Q: What does DFT (PBEsol) give for Fe<sub>3</sub>Al<sub>5</sub> (space group #123)?
A: The Voigt–Reuss–Hill shear modulus is 106.1 GPa, the Hill-averaged Young's modulus is 261.7 GPa, the c<sub>11</sub> is 283.1 GPa, the c<sub>12</sub> is 118.2 GPa, the c<sub>13</sub> is 113.8 GPa and the c<sub>33</sub> is 222.1 GPa.

Q: What does SevenNet-l3i5 (machine-learned potential) give for BaSrCa<sub>2</sub>Sb<sub>2</sub>O (space group #107)?
A: The Voigt–Reuss–Hill shear modulus is 19.74 GPa, the Hill-averaged Young's modulus is 51.15 GPa, the c<sub>11</sub> is 75.04 GPa, the c<sub>12</sub> is 40.51 GPa, the c<sub>13</sub> is 24.48 GPa and the c<sub>33</sub> is 55.88 GPa.

Task: estimate the SevenNet-0 (machine-learned potential) result for CsAgCdS<sub>2</sub> (space group #119).
Answer: Voigt–Reuss–Hill shear modulus 9.55 GPa, Hill-averaged Young's modulus 24.82 GPa, c<sub>11</sub> 43.69 GPa, c<sub>12</sub> 10.87 GPa, c<sub>13</sub> 12.55 GPa and c<sub>33</sub> 28.97 GPa

Task: estimate the EAM (force field) result for WPt3 (space group Pm-3n) (remark: doubtful: the cell is unstable against strain in DFT).
Answer: Voigt–Reuss–Hill shear modulus 45.22 GPa, Hill-averaged Young's modulus 127.6 GPa, c<sub>11</sub> 334.8 GPa, c<sub>12</sub> 190.9 GPa, c<sub>44</sub> 32.84 GPa and Poisson's ratio from the Hill-averaged bulk and shear moduli 0.411

Task: estimate the PET-OMat-S (machine-learned potential) result for Ag2CdSnSTe3 (space group Cm) (Cm order with 50% unlike pairs).
Answer: Voigt–Reuss–Hill shear modulus 12.60 GPa, Hill-averaged Young's modulus 34.02 GPa, highest phonon frequency at q = 0 for the cell used in the calculation 299.8 cm-1, ΔE relative to the Cm ordered structure (67% unlike pairs) 1.054 meV atom⁻¹, Poisson's ratio from the Hill-averaged bulk and shear moduli 0.350 and v<sub>L</sub> (polycrystal) 3.138 km/s

Task: estimate the SevenNet-0 (machine-learned potential) result for FeCo<sub>2</sub>Pb (space group #225).
Answer: Voigt–Reuss–Hill shear modulus 22.96 GPa, Hill-averaged Young's modulus 65.79 GPa, c<sub>11</sub> 177.4 GPa, c<sub>12</sub> 155.2 GPa, c<sub>44</sub> 37.14 GPa and Poisson's ratio from the Hill-averaged bulk and shear moduli 0.433

Q: What does PET-OMat-S (machine-learned potential) give for ZrFe<sub>2</sub>Sb (space group #194) (remark: not the ground state)?
A: The Voigt–Reuss–Hill shear modulus is 56.79 GPa, the Hill-averaged Young's modulus is 148.0 GPa, the c<sub>11</sub> is 214.6 GPa, the c<sub>12</sub> is 86.17 GPa, the c<sub>13</sub> is 80.15 GPa and the c<sub>33</sub> is 203.5 GPa.

Q: What does MACE-MPA-0 (machine-learned potential) give for Mn<sub>2</sub>Ag (space group #139) (remark: not the ground state)?
A: The Voigt–Reuss–Hill shear modulus is 33.87 GPa, the Hill-averaged Young's modulus is 88.95 GPa, the c<sub>11</sub> is 149.8 GPa, the c<sub>12</sub> is 36.49 GPa, the c<sub>13</sub> is 73.89 GPa and the c<sub>33</sub> is 76.04 GPa.

Q: What does DFT (r2SCAN) give for KTaO<sub>2</sub> (space group #194)?
A: The Voigt–Reuss–Hill shear modulus is 103.8 GPa, the Hill-averaged Young's modulus is 256.8 GPa, the c<sub>11</sub> is 351.1 GPa, the c<sub>12</sub> is 110.7 GPa and the c<sub>13</sub> is 60.27 GPa.

Task: estimate the PET-MAD-S 1.6 (machine-learned potential) result for Cd<sub>3</sub>Hg<sub>4</sub>SSe<sub>6</sub> (space group #8).
Answer: Voigt–Reuss–Hill shear modulus 13.71 GPa, Hill-averaged Young's modulus 37.56 GPa, Poisson's ratio from the Hill-averaged bulk and shear moduli 0.370, v<sub>L</sub> (polycrystal) 3.133 km/s, polycrystalline shear wave velocity 1.423 km/s and elastic Debye temperature θ<sub>D</sub> 155.8 K

Task: estimate the DFT (r2SCAN) result for rhombohedral LaAlO<sub>3</sub> (space group #167).
Answer: Voigt–Reuss–Hill shear modulus 86.17 GPa, Hill-averaged Young's modulus 226.4 GPa, c<sub>13</sub> 95.46 GPa, c<sub>33</sub> 430.3 GPa and c<sub>44</sub> 110.5 GPa
Experiment gives it a C13 of 93 GPa (Brillouin scattering and ultrasound), a C33 of 411 GPa (Brillouin scattering and ultrasound) and a C44 of 121 GPa (Brillouin scattering and ultrasound).

Q: What does rev-vdW-DF2 give for Ti<sub>3</sub>S<sub>5</sub>Te (space group #157) (same cell size and shape as Hf<sub>3</sub>S<sub>5</sub>Te)?
A: The Voigt–Reuss–Hill shear modulus is 14.52 GPa, the Hill-averaged Young's modulus is 31.18 GPa, the c<sub>11</sub> is 75.03 GPa, the c<sub>12</sub> is 4.80 GPa and the c<sub>13</sub> is -0.37 GPa.

Task: estimate the PET-OMat-S (machine-learned potential) result for Hf<sub>5</sub>Pd<sub>2</sub> (space group #139).
Answer: Voigt–Reuss–Hill shear modulus 45.24 GPa, Hill-averaged Young's modulus 119.1 GPa, c<sub>11</sub> 150.8 GPa, c<sub>12</sub> 72.66 GPa, c<sub>13</sub> 95.84 GPa and c<sub>33</sub> 145.0 GPa

Q: What does DFT (PBEsol) give for Rb<sub>2</sub>Sb<sub>2</sub>TeSe<sub>3</sub> (space group #1)?
A: The Voigt–Reuss–Hill shear modulus is 5.36 GPa, the Hill-averaged Young's modulus is 14.06 GPa, the Poisson's ratio from the Hill-averaged bulk and shear moduli is 0.311, the v<sub>L</sub> (polycrystal) is 2.125 km/s and the polycrystalline shear wave velocity is 1.114 km/s.

Q: What does PET-OMat-S (machine-learned potential) give for Ti<sub>6</sub>PdSn (space group #147)?
A: The Voigt–Reuss–Hill shear modulus is 52.99 GPa, the Hill-averaged Young's modulus is 138.7 GPa, the highest phonon frequency at q = 0 for the cell used in the calculation is 312.0 cm-1, the ΔE relative to the Pm-3 configuration is -6.445 meV atom⁻¹, the Poisson's ratio from the Hill-averaged bulk and shear moduli is 0.309 and the v<sub>L</sub> (polycrystal) is 5.550 km/s.

Task: estimate the SevenNet-l3i5 (machine-learned potential) result for Sc<sub>2</sub>NO (space group #166).
Answer: Voigt–Reuss–Hill shear modulus 99.59 GPa, Hill-averaged Young's modulus 250.3 GPa, c<sub>11</sub> 304.6 GPa, c<sub>12</sub> 104.9 GPa, c<sub>13</sub> 108.6 GPa and c<sub>33</sub> 290.7 GPa

Q: What does rVV10 give for HfPt<sub>2</sub>S<sub>3</sub>Se<sub>3</sub> (space group #156)?
A: The Voigt–Reuss–Hill shear modulus is 30.46 GPa, the Hill-averaged Young's modulus is 75.09 GPa, the c<sub>11</sub> is 152.3 GPa, the c<sub>12</sub> is 40.88 GPa and the c<sub>13</sub> is 22.79 GPa.

Q: What does MACE-MPA-0+D3(BJ) (machine-learned potential) give for AlBr<sub>2</sub>I (space group #12)?
A: The Voigt–Reuss–Hill shear modulus is 12.22 GPa, the Hill-averaged Young's modulus is 30.22 GPa and the Poisson's ratio from the Hill-averaged bulk and shear moduli is 0.236.

Task: estimate the PET-OMat-S (machine-learned potential) result for In2AlAs2Sb (space group P-3m1).
Answer: Voigt–Reuss–Hill shear modulus 20.64 GPa, Hill-averaged Young's modulus 55.25 GPa, c<sub>11</sub> 92.53 GPa, c<sub>12</sub> 45.82 GPa, c<sub>13</sub> 40.56 GPa and c<sub>33</sub> 77.26 GPa

Task: estimate the PET-OMat-S (machine-learned potential) result for Cd<sub>3</sub>SbBr<sub>3</sub> (space group #221).
Answer: Voigt–Reuss–Hill shear modulus 16.37 GPa, Hill-averaged Young's modulus 42.46 GPa, c<sub>11</sub> 66.94 GPa, c<sub>12</sub> 18.77 GPa, c<sub>44</sub> 12.59 GPa and Poisson's ratio from the Hill-averaged bulk and shear moduli 0.297

Task: estimate the MACE-MPA-0 (machine-learned potential) result for CrNb<sub>4</sub> (space group #87).
Answer: Voigt–Reuss–Hill shear modulus 23.33 GPa, Hill-averaged Young's modulus 67.29 GPa, c<sub>11</sub> 261.5 GPa, c<sub>12</sub> 185.0 GPa, c<sub>13</sub> 137.9 GPa and c<sub>33</sub> 292.1 GPa

Task: estimate the DFT (r2SCAN) result for CsLi2Br3 (space group P-4m2).
Answer: Voigt–Reuss–Hill shear modulus 9.16 GPa, Hill-averaged Young's modulus 23.63 GPa, c<sub>11</sub> 32.54 GPa, c<sub>12</sub> 9.06 GPa and c<sub>13</sub> 15.39 GPa

Task: estimate the MACE-MPA-0 (machine-learned potential) result for Nb<sub>5</sub>Se<sub>3</sub>S (space group #8).
Answer: Voigt–Reuss–Hill shear modulus 49.98 GPa, Hill-averaged Young's modulus 132.3 GPa, Poisson's ratio from the Hill-averaged bulk and shear moduli 0.324, v<sub>L</sub> (polycrystal) 5.120 km/s, polycrystalline shear wave velocity 2.615 km/s and elastic Debye temperature θ<sub>D</sub> 329.7 K

Task: estimate the MACE-MPA-0 (machine-learned potential) result for ScPt<sub>3</sub>Ge (space group #99) (same cell size and shape as YPt<sub>3</sub>Ge).
Answer: Voigt–Reuss–Hill shear modulus 26.36 GPa, Hill-averaged Young's modulus 73.17 GPa, c<sub>11</sub> 157.8 GPa, c<sub>12</sub> 67.15 GPa, c<sub>13</sub> 88.21 GPa and c<sub>33</sub> 185.3 GPa